{"formula": "YWC2", "sg": "Pnma", "xc": "r2SCAN meta-GGA", "elongation of the Wulff shape": 1.04, "degree of flatness of the equilibrium particle shape": 1.07, "percentage area of the main crystallographic form in the equilibrium habit [%]": 23, "weighted surface energy of the Wulff shape [J m⁻²]": 1.979, "formation energy at a particle size of 5 nm [eV atom⁻¹]": -0.182, "Wadell sphericity of the Wulff polyhedron": 0.96}
{"formula": "Ge3Zr", "sg": "Cmcm, No. 63", "xc": "r2SCAN+rVV10", "mean atomic volume [Å³ per atom]": 18.2}
{"formula": "BiScO4", "sg": "P2/c", "case": "neutral Bi vacancy, Bi-rich", "xc": "r2SCAN meta-GGA", "E_f [eV]": 8.32}
{"formula": "LaOS", "sg": "Cmce, No. 64", "xc": "HSE06 hybrid DFT", "magnetic moment [μB/atom]": 0.00}
{"formula": "monoclinic Cu2S3Si", "xc": "r2SCAN meta-GGA", "density ρ [g/cm³]": 3.99, "ΔE vs. competing phases [meV per atom]": 6, "atomization energy per atom [eV atom⁻¹]": 4.10, "experiment": "density 3.63 g/cm³ (low-temperature)"}
{"formula": "AlHfNTi2", "sg": "Cmcm, No. 63", "case": "He interstitial (He_i)", "xc": "r2SCAN meta-GGA", "remark": "in a cell of 20 atoms", "binding energy Eb of one inserted He atom [eV]": -2.95, "volume change on inserting one He atom [Å^3]": 5.7}
{"formula": "Ti3SnC", "sg": "Cmcm", "case": "(010) surface", "xc": "r2SCAN meta-GGA", "vacuum work function [eV]": 4.71}
{"formula": "AgAlCd2S4(120)", "sg": "Pmn21, No. 31", "xc": "r2SCAN+rVV10", "surface energy σ [J m⁻²]": 0.53}
{"formula": "CdInSbTe", "sg": "Pmn21, No. 31", "xc": "r2SCAN meta-GGA", "modulus of elasticity in shear [GPa]": 18, "modulus of elasticity in tension [GPa]": 47}
{"formula": "BaGeSe4Zn", "sg": "Ama2, No. 40", "xc": "r2SCAN meta-GGA", "E_f [eV atom⁻¹]": -1.12}
{"formula": "Cu2In2STe3(110)", "sg": "C2, No. 5", "xc": "HSE06, as a correction to r2SCAN+rVV10", "IP (HSE06, most stable facet) [eV]": 5.28, "EA (HSE06) [eV]": 4.12}
{"formula": "AlO2Rb", "sg": "Fd-3m, No. 227", "xc": "G₀W₀@r2SCAN (with r2SCAN's spin-orbit coupling added)", "computed Eg^dir (G0W0+SOC) [eV]": 6.62, "computed G₀W₀+SOC gap difference Eg(direct) − Eg(fundamental) [eV]": 0.00}
{"formula": "Ho2Te5", "sg": "Cmcm", "xc": "r2SCAN+D4", "density ρ [g/cm³]": 7.85, "ΔE vs. competing phases [meV per atom]": 21, "total density of states (TDOS) at EF [per eV per atom]": 0.16}
{"formula": "ordered Cd0.25Zn0.75S", "sg": "P-43m, No. 215", "xc": "HSE06 hybrid DFT", "computed minimum vertical gap between the valence and conduction bands [eV]": 2.88, "density ρ [g/cm³]": 4.27, "ΔE vs. competing phases [meV per atom]": 16, "experiment": "Cd0.25Zn0.75S (alloy, P63mc): band gap 3.2 eV (film, optical absorption)"}
{"formula": "O3ScY(121)", "sg": "Pnma, No. 62", "xc": "r2SCAN meta-GGA", "VBM depth below vacuum [eV]": 6.41}
{"formula": "BiO4Sb", "sg": "I41/a, No. 88", "xc": "G₀W₀@r2SCAN (with r2SCAN's spin-orbit coupling added)", "computed Eg^dir (G0W0+SOC) [eV]": 3.88, "computed G₀W₀+SOC gap difference Eg(direct) − Eg(fundamental) [eV]": 0.04}